MS0 predicts that copper cobalt germanide (Cu3Co4Ge2) (space group P-3m1) has a calculated electronic band gap of 0.00 eV.
r²SCAN+D4 gives ordered Cd0.5Hg0.5S (space group I-42d) a calculated electronic band gap of 0.63 eV.
DD-r²SCANH predicts that scandium oxide (Sc2O3) (space group Pbcn) has a calculated electronic band gap of 6.25 eV. Experiment gives Sc2O3 (Ia-3) a band gap of 5.7 eV.
HISS gives B-Ta2O5 (space group C2/c) a calculated electronic band gap of 5.51 eV. In experiments on Ta2O5 (phase not stated), the band gap is 4.1 eV (approximate value).
LDA gives ZrAuIn intermetallic (space group F-43m) a calculated electronic band gap of 0.51 eV.
HSEsol gives Na2AuCl (space group Fm-3m) a calculated electronic band gap of 2.00 eV.
TPSSh gives barium hafnium palladium oxide (Ba2HfPdO6) (space group Fm-3m) a calculated electronic band gap of 2.25 eV.
DD-RSH-CAM gives CdAsP (space group I212121) a calculated electronic band gap of 1.19 eV.
HSE06 predicts that gold silver chloride (AuAgCl6) (space group R-3) has a calculated electronic band gap of 1.58 eV.
GW (G₀W₀@HSE06) gives magnesium mercury telluride (MgHg2Te3) (space group Imm2) (external pressure of 2 GPa) a calculated electronic band gap of 1.40 eV.
DD-r²SCANH+SOC gives ordered Cs2AgTa0.5Nb0.5Se4 (space group F222) a calculated electronic band gap of 3.36 eV.
HSE03+SOC predicts that LaLu2Zn intermetallic (space group P4mm) (at the lattice parameters of LaSc2Zn) has a calculated electronic band gap of 0.00 eV.
LDA (VWN)+SOC gives RuPdZn2 (space group P4/mmm) a calculated electronic band gap of 0.00 eV.
r²SCAN+SOC predicts that NiTe (space group R3m) has a calculated electronic band gap of 0.00 eV.
HSE03 predicts that cesium silver bismuth bromide (Cs2AgBiBr6) (space group Fm-3m) (external pressure of 6 GPa) has a calculated electronic band gap of 1.65 eV. Experimentally, Cs2AgBiBr6 (elpasolite (double perovskite), Fm-3m) at ambient pressure has a band gap of 2.19 eV (powder, indirect).
r2SCAN predicts that Zr5Co intermetallic (space group P4/mmm) (at the lattice parameters of Ti5Co) has a calculated electronic band gap of 0.00 eV.
r²SCAN+D3(BJ) predicts that cesium copper sulfide (CsCuS) (space group Cmcm) (under uniaxial strain of +1.2% in the [010] direction) has a calculated electronic band gap of 1.81 eV.
HSE06 predicts that Co7Cu intermetallic (space group Fm-3m) has a calculated electronic band gap of 0.00 eV.
PBEsol predicts that ScPdGe (space group P-62m) has a calculated electronic band gap of 0.00 eV. As measured, ScPdGe (P-62m) has a band gap of 0 eV (a metal, no gap).
LDA predicts that manganese silicide (MnSi4) (space group Im-3m) has a calculated electronic band gap of 0.00 eV.
mTASK predicts that ordered BiSbS0.5Se0.5Te2 (space group Cm) has a calculated electronic band gap of 0.93 eV.
PBE0 predicts that CaCu2GeS4 (space group I-42m) has a calculated electronic band gap of 3.20 eV.
HSE06+D3(BJ) predicts that VCu2Te2S2 (space group Cmm2) has a calculated electronic band gap of 0.00 eV.
PBEsol gives Na2SrSiO4 (space group I-42m) a calculated electronic band gap of 3.90 eV.
PBEsol predicts that ordered In0.6Al0.4Sb0.4As0.6 (space group R3m) (under uniaxial strain of +2% in the [1-100] direction) has a calculated electronic band gap of 0.00 eV.
PBEsol gives iridium germanide (IrGe2) (space group Pnnm) a calculated electronic band gap of 0.00 eV.
MN12-SX predicts that GaAlN2 (space group Pmmn) (-3% biaxial strain in the (100) plane, other dimensions held) has a calculated electronic band gap of 4.32 eV.
rVV10 gives orthorhombic HgO (shear strain of +2.25% between the [100] and [001] directions) (remark: doubtful: two programs disagree under rVV10) a calculated electronic band gap of 1.03 eV. When unstrained HgO (Pnma) is measured, the band gap is 2.2 eV.
PBEsol gives OsNi5 intermetallic (space group Cmmm) a calculated electronic band gap of 0.00 eV.
r²SCAN0 gives SnGeBi2Te5 (space group R3m) a calculated electronic band gap of 0.93 eV.
HSE06 gives Hg2Ag3 (space group C2/m) (on the lattice of Au2Ag3) a calculated electronic band gap of 0.00 eV.
MN15 gives GeSe2 (space group I-42d) (+1.5% (110) biaxial strain) a calculated electronic band gap of 4.11 eV. Measurements on unstrained GeSe2 (amorphous) find an optical gap of 2.18 eV (298 K, Tauc gap).